First-principles data

| formula | space group | system | method | remark | calculated bandgap energy [eV] | experiment |
|---|---|---|---|---|---|---|
| (001)-oriented FeSi-type RuSi surface | P2_13 | 16.6 Å thin film | DFT-HSE06 | - | 0.00 | bulk RuSi (P213): band gap = 0.26 eV (electrical transport) |
| Ti | Cmcm | - | DFT-r2SCAN | - | 0.00 | Ti (P63/mmc): band gap = 0 eV (a metal, no gap) |
| BaF4Sn | P4/nmm | - | HSE06@PBE | - | 4.47 | - |
| MnPS3 | C2/m | - | r²SCAN+rVV10 | not the ground state | 0.74 | optical gap = 3.0 eV (monoclinic) |
| AgAl2Ni | P2/m | - | DFT-PBEsol | - | 0.00 | - |
| LiGaS2 | I-42d | - | MS2 | - | 3.34 | LiGaS2 (Pna21): band gap = 4.15 eV |
| RbKAl2H8 | Cmmm | - | DFT-PBEsol | - | 2.14 | - |
| MoSeTe | Pmn2_1 | nanosheet, 1L nanosheet | DFT-r2SCAN | - | 0.20 | - |
| (11-20)-oriented NiSeTe surface | P3m1 | 3.7 Å thin film | DFT-PBE | doubtful: the gap is so narrow that the bands may be crossed or inverted | 0.06 | - |
| Bi3SbSeS2Te3 | Cm | - | HSE06@PBE | - | 0.94 | - |
| low cristobalite (O2Si) | - | - | DFT-HSE06 | - | 7.36 | O2Si (phase not stated): band gap = 9.0 eV (300 K) |
| Ca2Hf4O12SnZn | Immm | - | DFT-PBE | - | 3.30 | - |
| (11-20)-oriented As4FeNi surface | R-3m | 6.1 Å thin film | DFT (LDA) | doubtful | 0.00 | - |
| (100)-oriented ordered Ga0.2Al0.8As surface | I-4 | 9.0 Å thin film | DFT-HSE06 | - | 1.07 | - |
| GeSc2Se2Te2 | Imm2 | (100) surface, 5.7 Å film | HSE03 | - | 1.13 | - |
| (10-10)-oriented CuNiSb2 surface | P-3m1 | 7.0 Å thin film | DFT-PBEsol | - | 0.00 | - |
| HfPtS4 | P2/m | nanosheet, layer count 2 | HSE06@PBE | doubtful: the cells may differ in a second way, such as a distortion that only some of them made, so their differences needn't come from the stated change | 1.66 | - |
| Rb4S4Sn | P-43m | - | DFT-PBEsol | - | 2.03 | - |
| GaAl3O6 | Pm | - | HSE06@PBE | - | 5.10 | GaAl3O6 (alloy, R-3c): band gap = 7.88 eV (film, XPS energy-loss onset) |
| (110)-oriented GaP surface | - | 7.7 Å thin film | PBE+D3(BJ) | - | 1.27 | bulk GaP (zincblende, F-43m): band gap = 2.2 eV (300 K) |
| ordered Sc0.5Al0.5N | - | film with its surfaces parallel to the (110) planes, roughly 8 Å in thickness, corresponding to a {100} face of the cubic parent | HSEsol | - | 2.51 | - |
| ordered Sc0.4Ga0.2Al0.4N | Imm2 | - | DFT-r2SCAN | - | 2.98 | - |
| (11-20)-oriented ordered In0.5Ga0.5N surface | P3m1 | 5.0 Å thin film | HSE06@PBE | - | 1.63 | In0.5Ga0.5N (alloy, wurtzite, P63mc): band gap = 1.75 eV (film, 295 K, optical absorption) |
| STeW | R3m | - | HSE06+D3(BJ) | - | 0.91 | - |